Calculated properties

## GaCdSbS (Pmn21)
r2SCAN+rVV10 results
incompressibility: 58 GPa

## Sm2Li2Si3 (Cmcm)
r²SCAN results
incompressibility: 73 GPa

## HfW7 (P4/mmm)
r²SCAN results
incompressibility: 282 GPa

## pilsenite (Bi4Te3)
r2SCAN+rVV10 results
incompressibility: 36 GPa

## Cs2Hg3I8 (Cm)
r2SCAN+rVV10 results
incompressibility: 10 GPa

## SnFeMg30O32 (P4/mmm)
r2SCAN+U results
incompressibility: 162 GPa

## Fe2Sc3Si3 (Cmcm)
GGA-PBEsol results
incompressibility: 135 GPa

## Ga2Se3 (I41md)
r²SCAN results
incompressibility: 28 GPa
lab value: Ga2Se3 (Cc): bulk modulus = 51 GPa (powder, high-pressure X-ray diffraction)